{"formula": "WTi3C4", "sg": "R-3m", "case": "Hf_Ti (site 2 of 2), 1 in every 12 substituted", "xc": "DFT-r2SCAN", "ΔE_sub [eV]": 0.2}
{"formula": "InGaS3", "sg": "Cm", "xc": "DFT-PBEsol", "mh* (harmonic average over directions) [m_0]": 1.201}
{"formula": "rock-salt scandium monosulfide", "expt.": "formation enthalpy -413 kJ/mol (powder, 298 K, mass-loss Knudsen effusion)", "xc": "DFT-PBEsol", "E_f [eV per atom]": -2.0}
{"formula": "Cr5Te8", "sg": "P-3m1", "case": "V substituting for Cr (site 2 of 3), 20% V", "xc": "PW91", "DOS near EF (about ±0.4 eV) [states/eV per atom]": 0.419, "degree of spin polarisation around EF [%]": 58.21, "net spin magnetisation per cell [μ_B]": 12.86, "maximum local spin moment [μ_B]": 2.792}
{"formula": "BiVC2", "sg": "P63mc", "case": "2D sheet, 1L nanosheet", "xc": "PBE+D3(BJ)", "average nearest-neighbour interatomic distance [Å]": 2.027, "distance between the outermost atomic planes [Å]": 3.448, "length of lattice vector a [Å]": 3.348}
{"formula": "SrAgAs", "sg": "P63/mmc", "case": "Pb_Ag, 1 in every 8 substituted", "xc": "DFT-PBEsol", "ΔE_sub [eV]": 1.5}
{"formula": "alpha-sodium metaaluminate(11-20) slab", "sg": "R-3m", "case": "8.6 Å thick film", "xc": "DFT-r2SCAN", "IP [eV]": 5.2}
{"formula": "W3Ge2Si4", "sg": "C2/m", "xc": "MACE-MPA-0 (machine-learned potential)", "E_f [eV per atom]": -0.2}
{"formula": "Cs2PtH6", "sg": "Fm-3m", "case": "(110) surface, 12.5 Å film", "xc": "DFT-PBEsol", "IP [eV]": 5.2}
{"formula": "Re2CrMoO12", "case": "2D sheet", "xc": "DFT-PBE", "average nearest-neighbour interatomic distance [Å]": 1.784, "distance between the outermost atomic planes [Å]": 6.246, "length of lattice vector a [Å]": 7.476, "unit-cell edge length b [Å]": 7.492, "average distance between each Mo atom and its closest neighbour [Å]": 1.676, "average distance between each Cr atom and its closest neighbour [Å]": 1.555}
{"formula": "alpha-cobalt(0001) slab", "sg": "P63/mmc", "case": "9.9 Å thick film", "expt.": "Co (β (HCP), P63/mmc): mean surface energy 2.1 J/m²", "xc": "PET-OMat-S (machine-learned potential)", "surface formation energy [J m⁻²]": 2.1}
{"formula": "Ti2SO", "sg": "Imm2", "case": "(010) surface, 6.1 Å film", "xc": "DFT-PBE", "remark": "doubtful: it includes the strain energy of another functional's geometry", "surface formation energy [J m⁻²]": 1.4}
{"formula": "WVO4", "sg": "Cmmm", "case": "(010) surface, 10.3 Å film", "xc": "DFT-PBE", "DOS near EF (about ±0.2 eV) [states/eV per atom]": 0.506, "degree of spin polarisation around EF [%]": 45.78, "maximum local spin moment [μ_B]": 1.823}
{"formula": "Zr2CN", "sg": "P4/mmm", "case": "C_i (q = 0), calculated in a cell of 32 atoms", "xc": "optB86b-vdW", "DOS near EF (about ±0.4 eV) [states/eV per atom]": 0.260}
{"formula": "MgHfP2", "sg": "R-3m", "xc": "DFT-PBE", "DOS near EF (about ±0.4 eV) [states/eV per atom]": 0.174}
{"formula": "ordered Mg0.5Zn0.5Se(11-20) slab", "sg": "R3m", "case": "8.3 Å thick film", "xc": "DFT-r2SCAN", "IP [eV]": 6.2}
{"formula": "KCu4S3", "sg": "P4/mmm", "case": "V_Cu (q = 0), pure-element reservoirs, 32-atom supercell", "xc": "WC", "remark": "doubtful: it includes the strain energy of another functional's geometry", "energy of formation [eV]": 0.5}
{"formula": "GeSi11", "sg": "Cm", "case": "neutral Si vacancy (site 9 of 11), 36-atom cell, Si-rich", "xc": "DFT-PBE", "remark": "doubtful: it includes the strain energy of another functional's geometry", "energy of formation [eV]": 3.2}
{"formula": "Pt2Ni3", "case": "slab cut parallel to the (100) plane, ~8 Å slab cut parallel to {211} of the cubic parent structure, with Au occupying the outermost Pt sites", "xc": "optB88-vdW", "DOS near EF (about ±0.2 eV) [states/eV per atom]": 1.593, "degree of spin polarisation around EF [%]": -72.97, "maximum local spin moment [μ_B]": 0.734}
{"formula": "CsCl-type CoSi", "sg": "Pm-3m", "case": "(110) surface, 11.8 Å film", "xc": "DFT-PBE", "average nearest-neighbour interatomic distance [Å]": 2.353, "slab thickness between the outermost nuclei [Å]": 10.03, "smallest interatomic separation [Å]": 2.290}
{"formula": "zinc-blende indium(III) phosphide(110) slab", "case": "8.4 Å thick film", "expt.": "bulk InP (F-43m): band gap 1.29 eV (298 K)", "xc": "PBE+D3(BJ)", "calculated energy gap [eV]": 1.3}
{"formula": "Na2Ag3Cl5(010) slab", "sg": "C2/m", "case": "3.9 Å thick film", "xc": "PBE+D3", "CBM depth below vacuum [eV]": 2.5}
{"formula": "CuI", "sg": "P4/nmm", "case": "sheet, 2 layers", "xc": "r²SCAN+D3(BJ)", "average electron effective mass [m_0]": 0.29}
{"formula": "Ba3ZrSn2O9", "sg": "P-3m1", "case": "neutral Ba vacancy (site 2 of 2), 45-atom cell, from the pure elements", "xc": "DFT-r2SCAN", "energy of formation [eV]": 9.8}
{"formula": "TiVRuC", "sg": "P-3m1", "xc": "DFT-r2SCAN", "bulk elastic modulus [GPa]": 242}
{"formula": "Zr3GeO8", "sg": "I-42m", "case": "Ta_Zr (4-fold site), 1 in every 6 substituted", "xc": "DFT-PBE", "net spin magnetisation per cell [μ_B]": 1, "maximum local spin moment [μ_B]": 0.555}
{"formula": "B1 sodium hydride(001) slab", "case": "12.0 Å thick film", "xc": "HSE06@PBE", "calculated energy gap [eV]": 4.1}
{"formula": "SiC (silicon carbide)", "sg": "P3m1", "case": "(11-20) surface plane, 9.3 Å thick film", "expt.": "SiC (6H, P63mc): work function 4.7 eV (300 K, n-type)", "xc": "DFT-PBE", "WF [eV]": 4.8}
{"formula": "Ge2Si", "sg": "I-4m2", "case": "(100) surface, 8.0 Å film, hydrogen-capped", "xc": "DFT-PBE", "IP [eV]": 4.6}
{"formula": "PtNi4Al5", "sg": "P4/mmm", "case": "(110) surface, 6.1 Å film", "xc": "DFT-PBEsol", "surface formation energy [J m⁻²]": 1.7}
{"formula": "ordered Sn0.5Si0.5C", "sg": "R3m", "case": "In_Si, 1 in every 7 substituted", "xc": "DFT-PBE", "length of lattice vector a [Å]": 3.377, "c [Å]": 16.68, "doped-site bond distance d_avg, averaged over the 4 nearest neighbours [Å]": 2.255, "relative change in volume per atom [%]": 2.765}
{"formula": "ThAu", "sg": "Cmcm", "case": "V_Au (q = 0), Au-rich chemical potentials, 24 atoms per supercell, biaxial ε∥ = +1.5% in (001)", "xc": "PET-MAD-S 1.6 (machine-learned potential)", "energy of formation [eV]": 2.3}